DFT results

Task: estimate the HSE06 result for a sheet of ordered PbS₀.₅Se₀.₅.
Answer: theoretical direct gap Eg,dir 1.851 eV

Task: estimate the PBE+U result for RbKFeF4 (P4/mmm).
Answer: largest local magnetic moment (spin contribution) 3.770 Bohr magnetons

Q: What does GGA-PBE give for Tm₄NiGa₆Sn₆ (Im3̄m, #229)?
A: The volume per atom is 21.9 Å³ per atom.

Q: What does PBE+D3(BJ) give for ZrPt3Se8 (P2/m) (at 4 GPa)?
A: The volume per atom is 20.0 Å³ per atom.

Task: estimate the PET-OMAD-S (machine-learned potential) result for GaAl₂NP₂ (I4̄m2, #119).
Answer: bulk modulus K 108 GPa

Task: estimate the GGA-PBE result for Ga2AlAs3 (P3m1) (P3m1 order with 33% unlike pairs).
Answer: crystallographic density Dx 4.574 g/cm^3, mean nearest-neighbour distance 2.483 Å, unit cell dimension a 4.049 Å and cell parameter along the c axis 20.00 Å

Task: estimate the GGA-PBEsol result for Rb₂NaAgTi₂O₆ (C2, #5) (+4.5% shear strain between [001] and [010]) (remark: doubtful: the differences between the cells may be largely numerical noise or rounding).
Answer: average electron effective mass 0.91 m_e

Q: What does SevenNet-0 (machine-learned potential) give for Ag₃PS₄ (Pmn2₁, #31) (+3.6% biaxial strain in the (001) plane, other dimensions held)?
A: The E_strain is 12.51 meV/atom and the average in-plane stress (σxx + σyy)/2 (tensile > 0) is 2.349 GPa.

Task: estimate the PW91 result for CoAg₃ (Pmm2, #25) (+1.5% uniaxial strain along [100]) (remark: doubtful).
Answer: mean carrier speed at the Fermi energy 2.559 10⁵ m/s

Task: estimate the r²SCAN result for Pb₇GeO₈ (Cm, #8).
Answer: average electron effective mass 0.45 m_e

Q: What does MACE-MPA-0 (machine-learned potential) give for Ag₃SeS₂ (P4/mmm, #123)?
A: The ΔEf is 0.28 eV/atom.

Task: estimate the PET-OMat-S (machine-learned potential) result for ordered Sc₀.₈₇₅In₀.₁₂₅N (R3̄m, #166) (+3.38% shear strain between [0001] and [1-100]).
Answer: E_strain 4.820 meV/atom and τ 3.928 GPa

Task: estimate the GGA-PBEsol result for Al₂B₂N₃P (Pmm2, #25) (remark: doubtful).
Answer: directionally averaged hole effective mass (harmonic mean) 0.947 m_e

Q: What does GW (G0W0@PBE) give for polar orthorhombic HfO₂ (Pca2₁, #29)?
A: The theoretical direct gap Eg,dir is 6.297 eV.
Measurements on HfO2 (phase not stated) find a smallest direct gap of 5.9 eV.

Task: estimate the GGA-PBE result for InLiO (P4/mmm, #123).
Answer: electronic density of states near the Fermi level (within about 0.4 eV) 0.164 states/eV per atom

Q: What does HSE06 give for MgSn3Zn2O6 (P4mm) (on the lattice of CdSn3Zn2O6)?
A: The theoretical VBM–CBM gap is 0.83 eV.

Task: estimate the r²SCAN result for Ba₃ZrTi₂O₉ (Cmm2, #35) (+1.6% biaxial strain in the (100) plane).
Answer: average electron effective mass 0.71 m_e

Task: estimate the PBE+D3 result for InGaO₃ (R3c, #161) (+4.5% uniaxial strain along [0001]).
Answer: average electron effective mass 0.17 m_e

Q: What does GGA-PBE give for CdMn3Se4 (P3m1) (+2.4% biaxial strain in the (0001) plane, other dimensions held)?
A: The mean nearest-neighbour distance is 2.608 Å, the smallest first-neighbour distance of selenium is 2.578 Å and the maximum first-shell bond length around selenium is 2.720 Å.

Task: estimate the GGA-PBE result for Mg4Al6O12S (I-43m) (on the lattice of Cd4Al6O12S).
Answer: average electron effective mass 0.38 m_e

Task: estimate the GGA-PBEsol result for La₃TiAl₂O₉ (P4/mmm, #123).
Answer: ΔEf -3.39 eV/atom

Q: What does LDA give for CSiO₄ (P321, #150)?
A: The average electron effective mass is 1.96 m_e.

Q: What does GGA-PBEsol give for h-ScN (P6₃/mmc, #194) (remark: doubtful)?
A: The ε∞ (isotropic average) is 8.487 and the static refractive index n(0) averaged over directions is 2.913.
In experiments on ScN (Fm-3m), the electronic permittivity is 8.3 (film, spectroscopic ellipsometry) and the refractive index is 2.46.

Q: What does SevenNet-l3i5 (machine-learned potential) give for Mg2CuZnO4 (R3m) (remark: without LO-TO splitting)?
A: The highest-frequency Γ mode without LO–TO splitting is 564 cm⁻¹.

Task: estimate the PBE+D3(BJ) result for TaPtSe₄ (P2/m, #10).
Answer: ΔEf -0.44 eV/atom

Task: estimate the LDA result for Cu (Fm-3m).
Answer: volume per atom 10.9 Å³ per atom
Experiment gives it a volume of 11.81 Å³/atom (diffraction).

Q: What does PBE+U give for CuMnF₆ (P4₂nm, #102)?
A: The unit cell dimension a is 4.767 Å and the cell parameter along the c axis is 8.755 Å.

Task: estimate the GGA-PBEsol result for La₄Mn₃FeSi₄ (I4̄2m, #121).
Answer: ΔEf -0.53 eV/atom

Task: estimate the PW91 result for LiRhPdBi (F-43m).
Answer: electronic density of states near the Fermi level (within about 0.2 eV) 0.724 states/eV per atom and mean carrier speed at the Fermi energy 4.204 10⁵ m/s

Task: estimate the PET-OMat-S (machine-learned potential) result for ordered Sc₀.₂₅Ga₀.₅Al₀.₂₅N (P3m1, #156) (+1.2% biaxial strain in the (0001) plane).
Answer: volume per atom 12.4 Å³ per atom

Q: What does GGA-PBE give for MgCu3O4 (P-43m) (at 16 GPa)?
A: The electronic density of states near the Fermi level (within about 0.2 eV) is 0.856 states/eV per atom, the spin polarisation of the electronic states near the Fermi level is -25.92 % and the largest local magnetic moment (spin contribution) is 0.474 Bohr magnetons.

Task: estimate the GGA-PBE result for HfTiVN₃ (P3̄m1, #164) (P-3m1 order with 0% unlike pairs) (remark: doubtful: it includes the strain energy of another functional's geometry).
Answer: energy relative to the ordered P3m1 structure 5.165 meV/atom